Computed values

At the GGA-PBEsol level, Pb$_{4}$Se$_{2}$SnTe$_{3}$ (R3m) (remark: without LO-TO splitting) shows a top zone-centre optical mode of 139 cm^-1.
According to PET-OMat-S+D3(BJ) (machine-learned potential), MgO$_{3}$V (Cmcm) (-3% uniaxial strain along [001], other dimensions held) (remark: without LO-TO splitting) has a top zone-centre optical mode of 986 cm^-1.
According to GGA-PBEsol, cubic antiperovskite Ca$_{3}$NSb (at 1.5 GPa) (remark: without LO-TO splitting) has a top zone-centre optical mode of 332 cm^-1.
At the GGA-PBEsol level, BaBi$_{2}$Mg$_{2}$O$_{8}$ (R$\bar{3}$) (remark: without LO-TO splitting) shows a top zone-centre optical mode of 656 cm^-1.
At the GGA-PBEsol level, Sr2YAgSe4 (P2/m) (at 2 GPa) (remark: without LO-TO splitting) shows a top zone-centre optical mode of 202 cm^-1.
According to r²SCAN, ordered In$_{0.25}$Ga$_{0.25}$Al$_{0.5}$N (P$\bar{4}$2m) (+1.6% biaxial strain in the (110) plane) (remark: without LO-TO splitting) has a top zone-centre optical mode of 675 cm^-1.
According to GGA-PBEsol, CaZnPN (P4/nmm) (remark: without LO-TO splitting) has a top zone-centre optical mode of 909 cm^-1.
At the GFN1-xTB (tight binding) level, Al$_{6}$As$_{5}$P (C222) (remark: without LO-TO splitting) shows a top zone-centre optical mode of 404 cm^-1.
At the GGA-PBEsol level, Ag$_{2}$BaS$_{2}$SeSr (Cm) (remark: without LO-TO splitting) shows a top zone-centre optical mode of 264 cm^-1.
According to GGA-PBEsol, PtCu3 (Pm-3m) (+3% uniaxial strain along [110]) (remark: without LO-TO splitting) has a top zone-centre optical mode of 240 cm^-1.
At the r²SCAN level, Al$_{2}$O$_{4}$Zn spinel (Fd$\bar{3}$m) (-2.25% uniaxial strain along [111]) (remark: without LO-TO splitting) shows a top zone-centre optical mode of 793 cm^-1. Experimentally, unstrained Al2O4Zn (Fd-3m) has a highest zone-centre phonon of 758 cm⁻¹ (single crystal, Raman).
At the Stillinger-Weber (force field) level, HgCd4S2Te3 (R3m) (remark: without LO-TO splitting) shows a top zone-centre optical mode of 343 cm^-1.
At the HSE06+D3(BJ) level, S$_{6}$Te$_{2}$Zr (C2/m) (remark: without LO-TO splitting) shows a top zone-centre optical mode of 328 cm^-1.
According to r²SCAN, Bi$_{5}$O$_{4}$Y$_{3}$ (C2) (on the lattice of Y3Sc5O4) (remark: without LO-TO splitting) has a top zone-centre optical mode of 575 cm^-1.
At the GGA-PBEsol level, KAuI2 (P63/mmc) (remark: without LO-TO splitting) shows a top zone-centre optical mode of 212 cm^-1.
According to GGA-PBEsol, CuIrN$_{2}$Sr$_{2}$ (Pmmm) (remark: without LO-TO splitting) has a top zone-centre optical mode of 871 cm^-1.